Calculated properties

- Ta4TiC5 (tantalum titanium carbide) [Immm, #71], (010) facet, 8.8 Å film: DFT (r2SCAN) WF 3.49 eV
- Sr5Si4 (strontium silicide), (010) slab, about 7 Å thick: DFT (r2SCAN) WF 3.16 eV
- 1T-TiTe2 [P-3m1, #164], 2D sheet, 1 layer: r²SCAN+rVV10 WF 4.95 eV [experiment: TiTe2 (1T-CdI2 type, P-3m1): work function = 5.5 eV ((001) face, very-low-energy electron diffraction)]
- Pb8Te (lead telluride), (001) slab, about 10 Å thick, with Sn for the outermost Pb: WC WF 4.18 eV
- HfTa2Ge2 (hafnium tantalum germanide) [P4/mbm, #127], (100) facet, 10.4 Å film: DFT (r2SCAN) WF 4.40 eV
- SrAu3 [R-3m], (10-10) surface, 12.1 Å film: hybrid DFT (HSE06) WF 3.66 eV
- CaFe2SiP(100) [I4mm, #107], 3.9 Å film: WC WF 3.61 eV
- TaNbMoP3 (tantalum niobium molybdenum phosphide) [Cm, #8], (010) facet, 9.8 Å film: hybrid DFT (HSE06) WF 4.26 eV